Calculated properties

trigonal ordered Cd0.625Hg0.375S (#156)
functional: PET-OMat-S+D3(BJ) (machine-learned potential)
bulk modulus: 58 GPa

tetragonal ZrHfCu (#107)
functional: PET-OMat-S (machine-learned potential)
bulk modulus: 106 GPa

monoclinic Cs2HfF4Cl2 (#12)
functional: HSE06+BSE
binding energy of the lowest direct exciton: 2.384 eV
energy of the lowest bright exciton: 4.878 eV
refractive index at 589 nm with excitons: 1.703

tetragonal BaLa2PdO5 (#127)
functional: hybrid DFT (HSE06)
volume: 15.5 Å³/atom

CaAsF (Cmcm)
functional: DFT (PBEsol)
volume: 17.8 Å³/atom

tetragonal ScRu2P2 (#139)
functional: PET-MAD-S 1.6 (machine-learned potential)
shear modulus (Hill average): 98.15 GPa
Young's modulus (Hill average): 245.5 GPa
elastic constant C11: 304.5 GPa
elastic constant C12: 97.49 GPa
elastic constant C13: 90.25 GPa
elastic constant C33: 310.6 GPa

trigonal Lu3TiSn2N2 (#156)
functional: DFT (PBEsol)
lowest optical phonon at the zone centre (negative if imaginary): 50.25 cm⁻¹

Hg3SeTe2 (I-4m2), at 4 GPa
functional: B3LYP
theoretical band gap: 0.26 eV

rhombohedral CsGdS2 (#166)
functional: hybrid DFT (HSE06)
largest spin moment on one atom: 6.992 μB

K2Pb2AsP (R3m)
functional: SevenNet-l3i5 (machine-learned potential)
bulk modulus: 19 GPa

orthorhombic Zr4InBi (#65), under biaxial strain of +3% in the (100) plane
functional: MACE-MPA-0 (machine-learned potential)
energy relative to the unstrained cell: 21.32 meV/atom
mean in-plane stress, positive in tension: 4.666 GPa

trigonal LaZrNi2Ge2 (#164)
functional: vdW-DF2
formation energy: -0.66 eV/atom

triclinic C24H18NPS (#2), at a pressure of 2 GPa
functional: RS-DDH
theoretical band gap: 4.56 eV

C13H9BrN2O2Te (P21/c)
functional: r2SCAN+D3(BJ)-ATM
remark: doubtful
hole mass (harmonic mean over directions): 5.707 m_e

hexagonal PdNiSn (#189)
functional: r2SCAN+rVV10
remark: doubtful
density of states within about 0.2 eV of the Fermi level: 0.351 states/eV per atom

Cu2GeSe3 (Cc)
functional: hybrid DFT (HSE06)
theoretical band gap: 0.48 eV
lab value: band gap = 0.81 eV (300 K, optical absorption edge)

orthorhombic NbW2Ge2Si4 (#42), uniaxial strain ε = -0.75% along [010]
functional: DFT (r2SCAN)
longest distance from Si to its first shell of neighbours: 2.710 Å
mean transverse strain: 0.146 %

trigonal IrAgCu2Co4 (#156)
functional: MACE-MPA-0 (machine-learned potential)
remark: without LO-TO splitting
highest zone-center phonon frequency: 269 cm-1

MoCo2Pt (I4/mmm), at 7.5 GPa
functional: DFT (PBEsol)
net magnetic moment: 0.00 μB/atom

orthorhombic PtCo4Ni3 (#25), under biaxial strain of +1% in the (010) plane
functional: PET-OMat-S (machine-learned potential)
energy relative to the unstrained cell: 1.790 meV/atom
mean in-plane stress, positive in tension: 2.434 GPa

trigonal W2CrSe4Te2 (#156), +1.5% biaxial strain in (0001), no Poisson relaxation
functional: DFT (LDA)
theoretical smallest direct gap: 0.600 eV

O (P42/mnm), at 4 GPa
functional: r2SCAN+D3(BJ)
remark: doubtful
mean distance to the nearest neighbour: 1.220 Å

trigonal Zn6STe5 (#156), under biaxial strain of +3% in the (10-10) plane
functional: r2SCAN50
theoretical band gap: 3.58 eV

rhombohedral YGe3O6H3 (#160), at the lattice parameters of ScGe3O6H3
functional: DFT (r2SCAN)
mean distance to the nearest neighbour: 1.408 Å
mean distance from the Y site to its 6 nearest neighbours: 2.243 Å

CaMgLa2O5 (Immm)
functional: rSCAN
formation energy: -3.26 eV/atom

monoclinic Ba2Mn2Rh2As3P (#5), at a pressure of 3 GPa
functional: optPBE-vdW
density of states within about 0.2 eV of the Fermi level: 0.562 states/eV per atom

tetragonal VAl2 (#139)
functional: DFT (r2SCAN)
remark: not the ground state
volume: 14.6 Å³/atom

tetragonal CoPt6In (#123), under biaxial strain of -1% in the (001) plane
functional: MACE-MPA-0 (machine-learned potential)
remark: not the ground state
energy relative to the unstrained cell: 2.211 meV/atom
mean in-plane stress, positive in tension: -2.337 GPa

trigonal Hf2RhCu3Al2 (#156)
functional: PET-OMat-S (machine-learned potential)
elastic constant C44: 58.40 GPa
Poisson's ratio (Hill average): 0.305
longitudinal speed of sound in a polycrystal: 4.837 km/s
transverse speed of sound in a polycrystal: 2.562 km/s
elastic Debye temperature: 341.1 K

tetragonal Ga3N2As (#119)
functional: PET-OMAD-S (machine-learned potential)
volume: 14.5 Å³/atom

trigonal SrHg2P2 (#164)
functional: DFT (PBEsol)
density of states within about 0.2 eV of the Fermi level: 0.055 states/eV per atom
shear modulus (Hill average): 23.62 GPa
Young's modulus (Hill average): 62.59 GPa
elastic constant C11: 125.5 GPa
elastic constant C12: 43.04 GPa
elastic constant C13: 32.00 GPa

rhombohedral Mg3Hg2STe4 (#160)
functional: PET-OMat-S (machine-learned potential)
volume: 33.1 Å³/atom